DFT results

PBE gives Ge3Sn3N8 [Pm, No. 6] an average electron effective mass of 0.14 m_e.
PBEsol predicts that RhCo [P3m1, No. 156] (in the unit cell of CoFe) has a magnetic moment of 0.72 μB per atom.
PBEsol gives WNb [Cmmm, No. 65] a DOS within ~0.2 eV of E_F of 0.597 states/eV per atom and a relative total energy (Cmme phase taken as zero) of -14.85 meV atom⁻¹.
PBE+D3(BJ) predicts that tungsten sulfoselenide (WSeS) [P-6m2, No. 187] (+1.2% isotropic strain within the (0001) plane) has a hole effective mass (harmonic mean over directions) of 0.723 m_e, a strain energy of 4.354 meV atom⁻¹ and an average in-plane stress (tensile positive) of 3.106 GPa.
LDA predicts that WNbS4 [P-6m2, No. 187] (remark: doubtful: it includes the strain energy of another functional's geometry) has a formation enthalpy of -1.12 eV per atom.
MACE-MPA-0 (machine-learned potential) gives Ru2SrBaO6 [P4/mmm, No. 123] a softest optical mode frequency at q = 0 (negative if unstable) of 71.68 cm^-1.
PBEsol gives In2PAs [P-4m2, No. 115] a volume per atom of 26.6 A^3/atom.
GFN1-xTB (tight binding) gives In5P4As [R3m] a volume per atom of 26.9 A^3/atom.
PBE gives Pd3PtSiGe3 [Pm, No. 6] (in the unit cell of PtNi3SiGe3) a computed energy gap of 0.00 eV.
PET-OMat-S (machine-learned potential) gives Hg9Co2K [P6/mmm, No. 191] (uniaxial [1-100] strain of +1%) a strain energy of 0.240 meV atom⁻¹ and a uniaxial stress (+ tensile, − compressive) of 0.277 GPa.
revTPSS predicts that ScTaN2 [P63/mmc] (+1.5% shear strain between [11-20] and [0001]) has a computed energy gap of 0.00 eV.
SevenNet-l3i5 (machine-learned potential) predicts that RbCsFCl [P4mm, No. 99] (+1.5% axial strain along [110] at fixed cross-section) has a strain energy of 0.696 meV atom⁻¹ and a uniaxial stress (+ tensile, − compressive) of 0.404 GPa.
r2SCAN+D3(BJ) predicts that demicheleite-(Br) (bismuth sulfobromide) (uniaxial [010] strain of +2.4%) has a hole effective mass (harmonic mean over directions) of 1.119 m_e, a strain energy of 2.394 meV atom⁻¹ and a uniaxial stress (+ tensile, − compressive) of 1.176 GPa.
PET-OMAD-S+D3(BJ) (machine-learned potential) predicts that AlNaTe2 [I4/mcm, No. 140] has a volume per atom of 25.9 A^3/atom.
HSEsol predicts that SnZrBa2O6 [Fm-3m, No. 225] has a computed direct band gap of 5.359 eV. In experiments on BaZr0.5Sn0.5O3 (alloy, Pm-3m), the band gap is 4.2 eV (UV-vis diffuse reflectance at room temperature).
PET-OMat-S (machine-learned potential) gives Mo4GaSe4S4 [Cm] a formation enthalpy of -0.67 eV per atom.
PBEsol predicts that TlGeI3 [R3m, No. 160] (uniaxial [0001] strain of +1.6%) has a computed direct band gap of 0.551 eV.
MS2 gives WTa2CN2 [P3m1, No. 156] (remark: doubtful: it includes the strain energy of another functional's geometry) a formation enthalpy of -0.78 eV per atom.
GFN1-xTB (tight binding) gives GaAl2P3 [Imm2] a volume per atom of 21.8 A^3/atom.
PBE predicts that Rh2CaO4 [Fd-3m, No. 227] (applied [001]–[110] shear of +1.5%) (remark: doubtful) has a hole effective mass (harmonic mean over directions) of 2.304 m_e.
MACE-MPA-0 (machine-learned potential) predicts that AuIn3Sn4 [C2/m] has a formation enthalpy of 0.02 eV per atom.
optB88-vdW gives NbCoLiO4 [P4322, No. 95] a magnetic moment of 0.43 μB per atom.
PET-OMat-S (machine-learned potential) predicts that Ga5In2P7 [R3m, No. 160] (-1.5% isotropic strain within the (0001) plane) has a strain energy of 5.067 meV atom⁻¹ and an average in-plane stress (tensile positive) of -2.465 GPa.
r2SCAN predicts that AlNiY3S7 [P63, No. 173] (without spin polarization) (remark: doubtful: it includes the strain energy of another functional's geometry) has a ΔE relative to the ferromagnetic (FM) start of 643.0 meV per Ni atom.
SevenNet-0 (machine-learned potential) predicts that Sc2InN3 [I4/mmm] (-2.25% uniaxial strain along [001]) has a strain energy of 5.060 meV atom⁻¹ and a uniaxial stress (+ tensile, − compressive) of -6.148 GPa.
PBEsol predicts that Ti2PbBaO6 [P4/mmm, No. 123] (remark: doubtful) has a formation enthalpy of -2.76 eV per atom.
PBE predicts that Al2InN3 [Cc, No. 9] (-2.25% isotropic strain within the (001) plane) has a hole effective mass (harmonic mean over directions) of 0.814 m_e.
PBEsol predicts that titanium dioxide-II [Pbcn, No. 60] has a computed direct band gap of 2.753 eV. Measurements on TiO2 (anatase, I41/amd) find a smallest direct gap of 3.5 eV.
vdW-DF-cx gives Cs5Cl3Br2 [Cmmm, No. 65] (remark: without LO-TO splitting) an ω_max(Γ) of 146 cm^-1.
PBEsol predicts that Ti3Ni3Al2 [Pm] (+2% uniaxial strain along [001]) has a cell parameter a of 5.035 Å, a length of lattice vector b of 4.142 Å, a c-axis lattice parameter of 5.407 Å, a mass density of 5.788 g cm⁻³, a mean NN distance of 2.490 Å and a shortest center-to-vertex distance in the Ti coordination polyhedron of 2.468 Å.
LDA predicts that a sheet of CdSMoO6 has an ionization energy of 8.92 eV.
PBE gives MoB-type tungsten monoboride (-1% isotropic strain within the (001) plane) a DOS within ~0.2 eV of E_F of 0.298 states/eV per atom.